Simulation summary

## Na2ZnPtO4 [P2/c, No. 13], temperature: 600, bands: hse06, carriers: holes, doping: 19
phonons at Γ and the response to a field (r2SCAN) results
static permittivity entered in the AMSET transport calculation: 9.8
effective PO phonon energy ħω_PO: 49 meV

## Ba2Ag5Hg [Cmcm]
r2SCAN+rVV10 results
density ρ: 8.09 g/cm³
signed distance to the hull of all other phases (positive above): 26 meV per atom
E_coh per atom: 2.87 eV per atom
total density of states (TDOS) at E_F: 0.35 per eV per atom

## ZrCoSi [Pnma, No. 62], double counting: fixed, kelvin: 600, wavelength: 633
r2SCAN+DMFT at 600 K with a fixed double counting results
theoretical paramagnetic-state gap in the dynamical mean-field theory calculation of optical properties: 0.0 eV
DMFT reflectance at 633 nm: 51 %
DMFT-calculated linear absorption coefficient for 633 nm light: 58.0 per μm
α_sol (flat metal surface, DMFT): 47 %
DMFT-calculated visible light transmission (VLT) through a 10 nm metal layer: 25 %

## orthorhombic zinc monoarsenide
HSEsol results
theoretical lowest direct bandgap: 1.35 eV
density ρ: 6.13 g/cm³
signed distance to the hull of all other phases (positive above): 11 meV per atom

## (01-15)-oriented La4SiO2 surface [R-3m, No. 166]
DFT (r2SCAN) results
surface energy σ: 0.60 J/m2

## (010)-oriented Pr2Rh2Cu surface [Cmce, No. 64]
DFT-PBEsol results
surface energy σ: 1.38 J/m2

## mawsonite Cu6Fe2SnS8
DFT (r2SCAN) results
incompressibility: 77 GPa

## beta-bismuth niobate
r2SCAN, of the electrons alone, at long wavelengths results
RI: 2.395
birefringence δ: 0.120

## Ga4Al2O9 [P-3c1, No. 165]
DFT (r2SCAN) results
theoretical Kane energy E_P of the lowest direct interband transition: 3.14 eV

## orthorhombic barium digermanide, temperature: 600, bands: hse06, carriers: holes, doping: 19
strained cells' stresses (r2SCAN+rVV10) results
input longitudinal modulus for the AMSET calculation: 63 GPa

## Sc6As5Se [C2/m]
anisotropic Eliashberg theory in r2SCAN results
T_c (anisotropic Eliashberg, r2SCAN): 0.0 K

## orthorhombic calcium stannate
DD-r2SCANH with spin-orbit coupling results
theoretical electronic band gap: 5.39 eV
measured: optical gap 4.44 eV (at an unstated temperature)

## MnNi4Zn3 [I4/mmm, No. 139]
DFT (r2SCAN) results
shear modulus of elasticity: 49 GPa
elastic modulus: 135 GPa

## MgTi2Te4 [C2/m, No. 12]
DFT (r2SCAN) results
shear modulus of elasticity: 28 GPa
elastic modulus: 69 GPa

## Tl6WO12 [R-3, No. 148]
r2SCAN+rVV10 results
highest AO figure of merit for longitudinal acoustic waves: 26.20 10⁻¹⁵ s³/kg
Brillouin figure (n⁷p²/ρv)_max: 1313.4 10⁻⁹ m² s/kg
dn_avg/dP: -13.07 10⁻³ per GPa
maximum stress-optic coefficient: 10.9 per TPa

## Sr3CaIr2O9 [P-3m1, No. 164]
DFT (r2SCAN) results
remark: the magnetic order is undecided
net magnetization: 0.00 Bohr magnetons per atom

## ZnGaAlO4 [Imma, No. 74]
perturbation theory (r2SCAN) results
ε_∞ (AMSET input): 3.5

## TlAcO3 [P2_1/m, No. 11]
hybrid DFT (HSE06) results
theoretical lowest direct bandgap: 2.84 eV
density ρ: 8.23 g/cm³

## double perovskite tricalcium tungstate, temperature: 300
Boltzmann equation in the hybrid HSE06 results
mean phonon thermal conductivity at 300 K from Boltzmann transport with the HSE06 hybrid functional: 2.31 W/m·K
lattice thermal conductivity along the least conductive direction at 300 K (BTE, HSE06): 2.20 W/m·K
ratio of κ_L along the most conductive direction to that along the least conductive at 300 K (Boltzmann transport, HSE06): 1.12
mean relative phonon linewidth at 300 K (BTE, HSE06): 4.85 %
ratio of coherences' conductivity κ_C to total lattice thermal conductivity at 300 K (Boltzmann equation, HSE06): 28.35 %

## C15 PrPt2
DFT (r2SCAN) results
cell volume per atom: 19.7 A^3/atom
measured: volume 19.09 Å³/atom (diffraction)

## TlPdF6 [C2/c]
r2SCAN+rVV10 results
theoretical electronic band gap: 0.86 eV

## KScO2 [R-3m, No. 166]
DFT (r2SCAN) results
net magnetization: 0.00 Bohr magnetons per atom

## Ti4CN [Imma, No. 74]
r2SCAN+rVV10 results
shear modulus of elasticity: 57 GPa
elastic modulus: 153 GPa

## Zr8Sn [I4/mmm]
the Boltzmann equation for a metal (on r2SCAN's electron-phonon coupling, with PBEsol's spin-orbit correction) results
electron mean free path λ at 300 K (r2SCAN, with any SOC correction): 2.0 nm
electron-phonon resistivity ρ_e-ph at T = 300 K: 90.60 μΩ·cm
r2SCAN resistivity of a square wire of width 8 nm at 300 K, including any spin-orbit correction: 105.2 μΩ·cm
Drude relaxation time at 300 K (r2SCAN, with any spin-orbit correction): 5.7 fs
resistivity anisotropy ρ_max/ρ_min (r2SCAN, with any spin-orbit correction): 1.19
r2SCAN electron-phonon resistivity at 300 K in the lowest-resistivity direction, including any SOC correction: 85.82 μΩ·cm